crystal; symmetry; system; theory; remark; result; observed
Pd₇Mo; I4/mmm, tetragonal; -; revTPSS; -; magnetic moment 0.00 μB/atom; -
PtBaSi; P2₁3, cubic; -; r²SCAN; -; magnetic moment 0.00 μB/atom; -
YHf3N4; R-3m; -; r²SCAN; -; bulk modulus 251 GPa; -
InAsSe; P2₁/m, monoclinic; -; r2SCAN+rVV10; -; "density 5.47 g/cm³; energy above competing phases 50 meV/atom; cohesive energy 3.21 eV/atom; states at Fermi level 0.01 per eV per atom"; -
Cu₂SiS₃; Cmc2₁, orthorhombic; temperature: 600, carriers: holes, doping: 19; r²SCAN; -; "ratio of the best axis's peak power factor with holes at 600 K by AMSET to the worst axis's at that doping 2.8; peak figure of merit with holes at 600 K for an assumed lattice 0.57; holes' deformation potential 1.8 eV; electronic permittivity, as AMSET was given it 7.9"; -
Y4Sb3S; R-3m; -; r2SCAN+rVV10; -; "shear modulus 45 GPa; Young's modulus 111 GPa"; -
Nb₂Sr₃O₈; R-3, rhombohedral; -; the Bethe-Salpeter equation for an X-ray absorption spectrum (on r2SCAN's bands); -; cross-section at the first peak of the O K edge by the Bethe-Salpeter equation 2.53 Mb; -
B20 RuGe; P2₁3, cubic; -; QSGW with the vertex; -; "band gap by QSGW with the vertex 0.23 eV; least direct gap by QSGW with the vertex 0.34 eV"; band gap = 0.15 eV (B20 cubic, ceramic, electrical resistivity)
CdNa₂GeO₄; I-4, tetragonal; -; r2SCAN, of the electrons alone, at long wavelengths; -; "birefringence 0.053; refractive index 1.737"; -
MnMgTe₂; P-4m2, tetragonal; temperature: 300, mass of: Mg, mass: 112.4; Boltzmann equation in r2SCAN, with Mg's mass set to 112.4; without scattering by spins; "lattice thermal conductivity along b at 300 K by the Boltzmann equation in r2SCAN, with one element's mass changed 7.71 W/(m K); lattice thermal conductivity along c at 300 K by the Boltzmann equation in r2SCAN, with one element's mass changed 8.05 W/(m K)"; -
Zn₃Sr₄Si₅; P-6m2, hexagonal; -; r²SCAN; -; "resistivity at 300 K of a square wire 8 nm wide in r2SCAN, with any correction for spin-orbit coupling 64.9 μΩ cm; Drude lifetime of the electrons at 300 K in r2SCAN, with any correction for spin-orbit coupling 5.9 fs; phonon-limited resistivity at 77 K by Ziman's formula in r2SCAN, with any correction for spin-orbit coupling 11.63 μΩ cm; plasma energy in r2SCAN, with any correction for spin-orbit coupling 3.55 eV; rise of the phonon-limited resistivity with temperature at 300 K 0.361 % per K; ratio of the highest to the lowest resistivity by direction in r2SCAN, with any correction for spin-orbit coupling 44.27"; -
AlZr₃N; Cmcm, orthorhombic; -; r²SCAN; -; phonon-limited resistivity at 300 K along the best direction in r2SCAN, with any correction for spin-orbit coupling 15.87 μΩ cm; -